Cd2SnSiAs4 in I-42m; HSE06; volume 26.1 Å³/atom
tetragonal ordered InP0.25As0.75 in I-42m; LDA; volume 26.7 Å³/atom
hexagonal GaInO3 in P6_3/mmc; r2SCAN+D4; volume 11.4 Å³/atom [expt.: volume = 11.42 Å³/atom (diffraction)]
VHf2MoC4 in Pmmm; MACE-MPA-0 (machine-learned potential); volume 11.2 Å³/atom
tetragonal CSi5Y8 in I-4, biaxially strained by +2.4% in the (001) plane; PBEsol; volume 23.2 Å³/atom
orthorhombic AgBaPdSr in Amm2; MS1; volume 31.8 Å³/atom
monoclinic As3GaIn3Sb in Pm, +0.75% strain applied along the [001] axis; PBEsol; volume 28.4 Å³/atom
Ag3AlB8 in P6/mmm; PBEsol; volume 9.8 Å³/atom
KAgO2 in C2/c, +0.5% biaxial strain in the (001) plane; AM05; volume 20.3 Å³/atom
tetragonal CrLuOY2 in P4/mmm, at 15 GPa; r2SCAN; volume 18.4 Å³/atom
hexagonal AlCu in P6/mmm; r2SCAN+D3(BJ)-ATM; volume 14.7 Å³/atom [expt.: AlCu (C2/m): volume = 14.03 Å³/atom (diffraction)]
Sr2GeO4 in P21/m; WC; volume 15.4 Å³/atom